Computed values

MACE-MPA-0 (machine-learned potential) run on Si2GeSn [R3m], -3.6% biaxial strain in the (0001) plane finished: energy relative to the unstrained structure = 26.00 meV/atom, mean in-plane stress σ_∥ (positive = tensile) = -4.779 GPa
vdW-DF run on Nb3PtSi4 [Pm] finished: near-Fermi-level density of states (DOS, window half-width ≈ 0.2 eV) = 0.489 states/eV per atom
MACE-MPA-0 (machine-learned potential) run on WTiV2O8 [P2/m], uniaxial [001] strain of +3% finished: energy relative to the unstrained structure = 3.880 meV/atom, axial stress under uniaxial loading (tensile positive) = 3.759 GPa
PBE run on Tl3BiF6 [Fm-3m], at a pressure of 2 GPa finished: calculated minimum direct band gap = 2.467 eV
WC run on Au6InSn [P4/mmm] finished: near-Fermi-level density of states (DOS, window half-width ≈ 0.2 eV) = 0.334 states/eV per atom
MACE-MPA-0+D3(BJ) (machine-learned potential) run on AgP2SbSe6 [C2] finished: enthalpy of formation = -0.16 eV/atom
PBEsol run on rock-salt cesium chloride (remark: without LO-TO splitting) finished: highest phonon wavenumber at q = 0 (without LO–TO splitting) = 98 1/cm; vs experiment: CsCl (Pm-3m): highest zone-centre phonon 101 cm⁻¹ (film, far-infrared transmission)
GW (G0W0 from LDA) run on cubic perovskite potassium tantalum oxide, biaxial ε_∥ = +2.4%, (111) plane finished: calculated band gap E_g = 3.34 eV; vs experiment: KTaO3 (Pm-3m): band gap 3.5 eV (n-type)
rVV10 run on 2H-niobium disulphide [P6_3/mmc] finished: stiffness matrix element C33 = 52.16 GPa, stiffness matrix element C44 = 4.54 GPa, Voigt-Reuss-Hill Poisson ratio ν_VRH = 0.325
PBE run on Te [Pm-3m] finished: a = 3.201 Å, volumetric mass density = 6.460 g cm⁻³, mean nearest-neighbour (NN) spacing = 3.201 Å; vs experiment: Te (hexagonal-rhombohedral, metallic, P3121): density 6.24 g/cm³
PET-MAD-S 1.6 (machine-learned potential) run on In3AlN2Sb2 [Pmm2], -1.6% uniaxial strain along [010] finished: energy relative to the unstrained structure = 1.034 meV/atom, axial stress under uniaxial loading (tensile positive) = -0.930 GPa
PET-OMAD-S (machine-learned potential) run on ordered Mg0.75Zn0.25O [P3m1] finished: cell volume per atom = 11.9 Å^3/atom
r2SCAN run on HfVMnOs [F-43m] (remark: doubtful) finished: near-Fermi-level density of states (DOS, window half-width ≈ 0.2 eV) = 0.232 states/eV per atom
PBE run on Al2SbBi [R3m] finished: calculated band gap E_g = 0.29 eV
PET-OMat-S (machine-learned potential) run on BiRuO3 [R3c] finished: G_Hill = 54.11 GPa, Young's modulus (Voigt–Reuss–Hill average) = 144.3 GPa, stiffness matrix element C11 = 267.3 GPa, stiffness matrix element C12 = 173.0 GPa, stiffness matrix element C13 = 102.9 GPa, stiffness matrix element C33 = 137.9 GPa
HSE06@PBE run on ordered GaSe0.5S0.5 [P6_3mc] finished: calculated minimum direct band gap = 1.991 eV